First-principles data

When KZnH$_3$ (Pnma, orthorhombic) is calculated with r2SCAN, the volume is 15.5 Å³ per atom.
When stannic selenide (I$\bar{4}$2d, tetragonal) is calculated with r2SCAN+rVV10, the volume is 30.4 Å³ per atom. In the lab, SnSe2 (P-3m1) shows a volume of 25.73 Å³/atom (diffraction).
We ran r2SCAN on the (01-18) surface of Ti3Mo4C7 (R-3m) and found that its work function φ is 4.00 eV.
When CrSi2-type WAl2 (P6222) is calculated with r2SCAN, the volume is 15.2 Å³ per atom.
When the (112) surface of TaCuSi (Pnma) is calculated with r2SCAN, the surface energy is 2.10 J m⁻².
We ran r2SCAN on rock-salt PaAs and found that its formation energy per atom is -1.20 eV atom⁻¹.
When Ga$_4$OSe$_4$ (Cm, monoclinic) is calculated with r2SCAN, the volume is 24.2 Å³ per atom.
When VWC (P2$_1$2$_1$2, orthorhombic) (spin-orbit: if heavy) is calculated with the bands' velocities (r2SCAN, with PBEsol's spin-orbit correction), the unscreened free-carrier plasma energy (r2SCAN meta-GGA, any SOC correction included) is 3.61 eV.
We ran r2SCAN on MgTi3N (Pm-3m) and found that its B$_0$ is 149 GPa.
We ran r2SCAN+rVV10 on AlB2-type BaGa$_2$ (P6/mmm, hexagonal) and found that its computed E$_g$ is 0.00 eV.
When ZnN$_2$O$_2$F$_4$(011) (P2$_1$/c, monoclinic) is calculated with r2SCAN+rVV10, the VBM depth below vacuum is 6.35 eV.
When Li$_2$BeSnTe$_4$ (I$\bar{4}$2m, tetragonal) is calculated with r2SCAN+rVV10, the D$_{calc}$ is 4.69 g/cm^3, the energy relative to competing phases is 35 meV/atom and the cohesive energy is 3.17 eV atom⁻¹.
We ran r2SCAN+U on FeSc(BO$_3$)$_2$ (R$\bar{3}$, rhombohedral) and found that its B$_0$ is 186 GPa.
We ran r2SCAN+rVV10 on Cs$_2$Sb$_2$(O$_2$)F$_{10}$ (P2/m, monoclinic) and found that its computed E$_g$ is 3.65 eV.
When Mn$_2$Fe$_3$Al$_3$ (C2/m, monoclinic) is calculated with r2SCAN, the volume is 12.7 Å³ per atom.
We ran r2SCAN on ReIr (Pmma) and found that its volume is 14.3 Å³ per atom.
We ran r2SCAN on half-Heusler TaFeSb(111) (no spin) (remark: may be polar) and found that its surface energy is 2.17 J m⁻².
When Mn$_2$NiBe (P4/nmm, tetragonal) is calculated with r2SCAN, at 300 K with vibrations, the phonon-corrected volume V at 300 K from the r2SCAN meta-GGA is 11.74 Å³ per atom.
When Ta$_4$ReC$_4$ (I4/m, tetragonal) is calculated with r2SCAN, the D$_{calc}$ is 15.03 g/cm^3, the energy relative to competing phases is 92 meV/atom, the cohesive energy is 8.30 eV atom⁻¹ and the total density of states (TDOS) at E$_F$ is 0.30 per eV per atom.
When Pt$_3$WO$_6$ (R$\bar{3}$, rhombohedral) is calculated with r2SCAN, the volume is 11.7 Å³ per atom.
We ran HSE06 on Ba$_2$LaLuGa$_2$O$_8$ (P2$_1$, monoclinic) and found that its computed direct band gap is 5.26 eV and its computed electronic band gap E$_g$ with SOC included is 5.20 eV.
We ran r2SCANh on SrMg$_3$SnN$_4$ (P4$_2$/m, tetragonal) and found that its volume is 14.0 Å³ per atom.
When NaCa$_2$Y$_2$AsS$_4$ (C2/m, monoclinic) is calculated with r2SCAN+rVV10, the magnetization M is 0.00 μB/atom.
When ScZr$_2$N$_3$ (P$\bar{3}$m1, trigonal) is calculated with anisotropic Eliashberg theory in PBEsol, the superconducting transition temperature from anisotropic Eliashberg theory is 5.1 K.